Simulation summary

compound	symmetry	theory	average volume per atom [A^3/atom]	experiment
C3NH5Br	P-1	rVV10	10.7	volume = 10.66 Å³/atom (100 K, diffraction)